{"compound": "Se8S", "space_group": "C2", "method": "r2SCAN's bands fitted to HSE06's (with spin-orbit coupling)", "band gap of the bands used, in HSE06 with spin-orbit coupling [eV]": 1.69}
{"compound": "Zn2GaO2N", "space_group": "P6_3mc", "method": "DFT-HSE06", "net moment [μB/atom]": 0.00}
{"compound": "CsAgZnTiS4", "space_group": "P2", "method": "HSEsol", "net moment [μB/atom]": 0.00}
{"compound": "La3Rh9SiB5", "space_group": "P-6m2", "system": "spin-orbit: if heavy", "method": "isotropic Eliashberg theory in r2SCAN", "superconducting temperature by isotropic Eliashberg theory [K]": 1.0}
{"compound": "(10-14) B6TeO12 surface", "space_group": "R-3", "method": "DFT-r2SCAN", "ionization energy [eV]": 7.43}
{"compound": "MgTiSb2O8", "space_group": "Cmm2", "system": "temperature: 300, grain: 20", "method": "Boltzmann equation in the hybrid HSE06", "mean lattice thermal conductivity at 300 K by the Boltzmann equation in HSE06 [W/(m K)]": 19.26, "lattice thermal conductivity in its worst direction at 300 K by the Boltzmann equation in HSE06 [W/(m K)]": 15.68, "ratio of the best direction's lattice thermal conductivity to the worst's at 300 K by the Boltzmann equation in HSE06": 1.50, "mean width of the phonons, as a share of their frequency, at 300 K by the Boltzmann equation in HSE06 [%]": 1.14, "share of the lattice thermal conductivity that is tunnelling between modes at 300 K by the Boltzmann equation in HSE06 [%]": 1.81, "mean lattice thermal conductivity in HSE06 at 300 K in grains of 20 nm [W/(m K)]": 5.9}
{"compound": "yttrium heptatantalate", "space_group": "P-6c2", "method": "DFT-r2SCAN", "density [g/cm³]": 8.29, "energy above competing phases [meV/atom]": -4, "cohesive energy [eV/atom]": 7.41}
{"compound": "(102) PdPtS2 surface", "space_group": "I4_122", "method": "DFT-r2SCAN", "surface energy [J/m2]": 0.99}
{"compound": "Mn5SiB2", "space_group": "I4/mcm", "method": "DFT-r2SCAN", "density [g/cm³]": 6.64, "energy above competing phases [meV/atom]": 28, "cohesive energy [eV/atom]": 4.50, "states at Fermi level [per eV per atom]": 0.52}
{"compound": "hafnium mononitride", "space_group": "P6_3/mmc", "method": "r2SCAN, for the best-conducting or the mean polarisation", "remark": "above a zero of ε1 at 0.40 eV that is too damped to count", "energy of the lowest plasmon for the best-conducting or the mean polarisation [eV]": 3.31}
{"compound": "lutetium tungstate", "space_group": "Pm", "method": "DFT-r2SCAN", "energy of formation [eV/atom]": -2.77}
{"compound": "(20-25) CaNd3Sc4Te8 surface", "space_group": "R3m", "method": "DFT-r2SCAN", "surface energy [J/m2]": 0.52}
{"compound": "ZnGa2GeP4", "space_group": "I-4", "system": "start: r²SCAN", "method": "G0W0@r2SCAN", "least direct gap by G0W0 from r2SCAN [eV]": 1.98, "excess of the least direct gap over the band gap by G0W0 from r2SCAN [eV]": 0.19}
{"compound": "Mg3B4O", "space_group": "R-3m", "system": "spin-orbit: if heavy", "method": "phonons alone in r2SCAN, at 300 K", "phonon-limited resistivity at 300 K [μΩ cm]": 17.79, "mean free path of electrons at 300 K in r2SCAN, with any correction for spin-orbit coupling [nm]": 10.5}
{"compound": "aluminium sulfide", "space_group": "Cc", "method": "r2SCAN+rVV10", "energy of formation [eV/atom]": -1.24, "observed": "Al2S3 (P61): formation enthalpy = -724 kJ/mol (single crystal, 298 K)"}
{"compound": "(001) W7N surface", "space_group": "I4/m", "method": "DFT-r2SCAN", "surface energy [J/m2]": 3.30}
{"compound": "Be2PF", "space_group": "R-3m", "system": "element: P", "method": "an NMR calculation (GIPAW in r2SCAN-L)", "largest span of ³¹P's shielding [ppm]": 377}
{"compound": "CaN4", "space_group": "P4/mbm", "method": "DFT-r2SCAN", "root-mean-square Fermi velocity [10⁵ m/s]": 3.30}
{"compound": "Bi2GeSe4", "space_group": "R-3m", "method": "r2SCAN+D4", "net moment [μB/atom]": 0.00}
{"compound": "MnCu4Sn", "space_group": "F-43m", "method": "DFT-r2SCAN", "largest atomic moment [μB]": 4.25, "magnetisation [T]": 0.00, "size of the spin polarisation at Fermi level [%]": 0.00, "lead of parallel spins over the best other order [meV per magnetic atom]": -53, "observed": "ordered moment = 4.7 μB (for Mn, at 22 K, by neutron diffraction)"}
{"compound": "(10-11) ordered Cs0.5Rb0.5CdBr3 surface", "space_group": "R32", "method": "r2SCAN+rVV10", "surface energy [J/m2]": 0.30}
{"compound": "KPaO3", "space_group": "R-3c", "method": "r2SCANh, of the electrons alone, at long wavelengths", "birefringence": 0.001, "refractive index": 1.972}
{"compound": "Ta18Pt2AlSb3", "space_group": "P-3", "method": "r2SCAN+rVV10", "shear modulus [GPa]": 90, "Young's modulus [GPa]": 237}
{"compound": "stannite copper magnesium tin sulfide", "method": "an optimally tuned hybrid (PBE-based, with a spin-orbit correction)", "calculated excess of the least direct gap over the band gap, by the optimally tuned hybrid [eV]": 0.00}